First-principles data

According to GGA-PBEsol, LuGaCO [R-3m] has a mh* (harmonic average over directions) of 0.289 m_e, a Hill shear modulus of 104.3 GPa, an E_VRH of 258.5 GPa, a C11 of 333.6 GPa and a C12 of 78.70 GPa.

At the TM level, TaB4 [P63/mmc] shows an average volume per atom of 8.6 Å3/atom.

At the BEEF-vdW level, Pt6ScZn [No. 123] shows an average volume per atom of 15.9 Å3/atom.

At the r²SCAN+SOC level, AlGa2PSb2 [No. 156] ([1-100] axis strained uniaxially by -0.75%) shows an electronic density of states near the Fermi level (within about 0.2 eV) of 0.023 states/eV per atom.

At the vdW-DF3-opt1 level, Ge2S2SeTe [P3m1] shows an electronic density of states near the Fermi level (within about 0.2 eV) of 0.399 states/eV per atom.

According to GGA-PBEsol, Cu2InSn4 [No. 166] (ε_biax = +1% in the (11-20) plane) has an average volume per atom of 22.7 Å3/atom.

At the BEEF-vdW level, Al3BN2P2 [No. 115] (remark: without LO-TO splitting) shows an ω_max(Γ) of 713 cm⁻¹.

At the LDA level, CrCu2S4 [No. 121] (pressurized to 2 GPa) shows an average volume per atom of 16.9 Å3/atom.

At the HISS level, I2S2Sn3 [No. 12] (remark: doubtful) shows an electron effective mass of 0.33 m_e.

At the GGA-PBEsol level, Li2AlGaI8 [C2] shows an average volume per atom of 39.0 Å3/atom.

According to GW (G₀W₀@HSE06), BrCl2Sc [No. 1] has a calculated electronic band gap of 6.35 eV.

At the r²SCAN level, ordered ScGa0.5Al0.5 [No. 51] shows an enthalpy of formation of -0.57 eV/atom.

At the rSCAN level, Hf3InZn2 [No. 123] shows an electronic density of states near the Fermi level (within about 0.2 eV) of 0.729 states/eV per atom.

At the LDA level, I3Sn [No. 12] shows a frequency of the lowest Γ-point optical mode (negative values denote imaginary frequencies) of 16.27 cm⁻¹.

According to GAM, Ca2S3Sr [No. 164] has a bulk modulus B0 of 52 GPa.

At the GGA-PBEsol level, AlNbPt2 [No. 123] shows a C13 of 209.2 GPa, a C33 of 290.0 GPa, a C44 of 134.4 GPa, an intraband plasma frequency ωp (isotropic average) of 5.721 eV, an in-plane Drude plasma frequency of 6.023 eV and a ħω_p,c of 5.062 eV.

According to GGA-PBEsol, AlInN3Sc [No. 156] (ε_biax = -1% in the (0001) plane) has an average volume per atom of 10.5 Å3/atom.

According to HSE, AuCuNb2V [No. 107] has an average volume per atom of 15.6 Å3/atom.

At the r²SCAN level, HfZrNb2Si2 [I4mm] shows an average volume per atom of 17.9 Å3/atom.

At the HSE level, OTi [No. 187] (remark: without LO-TO splitting) shows an ω_max(Γ) of 543 cm⁻¹.

At the r²SCAN level, orthorhombic NiSi [No. 62] ([100] axis strained uniaxially by +2%) shows an average volume per atom of 12.0 Å3/atom. Measurements on unstrained NiSi (Pnma) find a volume of 12.09 Å³/atom (diffraction).

At the GGA-PBEsol level, Cu2Ga2SeTe3 [No. 5] (ε_biax = -1.2% in the (001) plane) (remark: without LO-TO splitting) shows an ω_max(Γ) of 229 cm⁻¹.

At the WC level, GeMgN2O8 [No. 12] (remark: doubtful: it includes the strain energy of another functional's geometry) shows an enthalpy of formation of -0.75 eV/atom.

According to MACE-MPA-0 (machine-learned potential), BaPt3 [No. 166] ([11-20] axis strained uniaxially by -1.5%) has a frequency of the lowest Γ-point optical mode (negative values denote imaginary frequencies) of 30.68 cm⁻¹.